Simulation summary

According to PET-OMAD-S (machine-learned potential), Pb<sub>3</sub>Ge<sub>7</sub> in No. 160 has a volume of 28.1 A^3/atom.
According to PBE+U, AgFe<sub>4</sub>V<sub>3</sub>O<sub>12</sub> in No. 12 has a volume of 10.7 A^3/atom.
At the DFT-LDA level, Y<sub>2</sub>SbTe<sub>2</sub>S in No. 164 shows a volume of 25.9 A^3/atom.
At the DFT (PBEsol) level, full-Heusler Ni<sub>2</sub>VSn shows a volume of 13.2 A^3/atom. Experimentally, it has a volume of 13.74 Å³/atom (diffraction).
At the rev-vdW-DF2 level, Sn in No. 206 (-2% strain applied along the [001] axis) shows a volume of 33.7 A^3/atom. Measurements on unstrained Sn (I41/amd) find a volume of 27.05 Å³/atom (diffraction).
According to GFN1-xTB (tight binding), W2Mo2S7Se in Pm (-0.8% biaxial strain in the (001) plane) (remark: doubtful: it relaxed to a cell whose proportions differ from the given one's by over 8%) has a volume of 17.3 A^3/atom.
At the DFT (PBEsol) level, face-centered cubic Pb (at 3 GPa) shows a volume of 28.4 A^3/atom. Experimentally, Pb (Fm-3m) at ambient pressure has a volume of 30.32 Å³/atom (diffraction).
At the PET-OMAD-S (machine-learned potential) level, Ag<sub>3</sub>In<sub>3</sub>SnSb in No. 6 (biaxially strained by +2.4% in the (010) plane) shows a volume of 23.1 A^3/atom.
At the DFT (r2SCAN) level, NaSbF<sub>4</sub> in No. 166 shows a volume of 14.0 A^3/atom. In experiments on NaSbF4 (P21/c), the volume is 15.83 Å³/atom (diffraction).
At the PBE+U level, β-TeVO<sub>4</sub> in No. 14 shows a volume of 13.3 A^3/atom. Experiment gives it a volume of 12.78 Å³/atom (diffraction).
According to PET-OMat-S (machine-learned potential), GeSnO3 in Amm2 has a volume of 13.9 A^3/atom.
At the DFT (r2SCAN) level, W<sub>2</sub>GeSi<sub>3</sub> in No. 109 shows a volume of 13.8 A^3/atom.
At the PET-OMat-S (machine-learned potential) level, Ge<sub>2</sub>SeTe in No. 156 (+0.75% strain applied along the [11-20] axis) shows a volume of 26.1 A^3/atom.
According to SevenNet-l3i5+D3(BJ) (machine-learned potential), In4AlGaSe3S3 in Cm (remark: doubtful: it relaxed to a cell whose proportions differ from the given one's by over 8%) has a volume of 22.7 A^3/atom.
According to Stillinger-Weber (force field), Cd<sub>5</sub>ZnS<sub>6</sub> in No. 156 (biaxially strained by +0.5% in the (0001) plane) has a volume of 24.1 A^3/atom.
According to DFT (PBE), Li<sub>2</sub>TaNbO<sub>6</sub> in No. 148 has a volume of 10.9 A^3/atom.
At the MACE-MPA-0 (machine-learned potential) level, HfZrSiO<sub>6</sub> in No. 156 shows a volume of 10.1 A^3/atom.
At the DFT (PBE) level, TiAl in Pnma shows a volume of 16.3 A^3/atom.
According to DFT (PBE), CrTiMoN<sub>3</sub> in No. 156 (remark: doubtful) has a volume of 9.3 A^3/atom.
According to MACE-MPA-0 (machine-learned potential), Ag3Cu3Sn2 in P-6m2 (-1.2% uniaxial strain along [1-100]) has a volume of 17.0 A^3/atom.
According to DFT (PBE), Sn<sub>2</sub>TeS in No. 123 has a volume of 29.1 A^3/atom.
According to PET-OMat-S+D3(BJ) (machine-learned potential), Lu<sub>2</sub>O<sub>3</sub> in No. 160 has a volume of 13.9 A^3/atom. In the lab, Lu2O3 (I213) shows a volume of 13.94 Å³/atom (diffraction).
At the DFT (PBE) level, CdZnSe<sub>2</sub> in No. 156 shows a volume of 26.6 A^3/atom.
According to DFT (PBE), beta-Ta in No. 136 (biaxially strained by +0.5% in the (001) plane) has a volume of 18.8 A^3/atom. Experimentally, unstrained Ta (P-421m) has a volume of 18.41 Å³/atom (diffraction).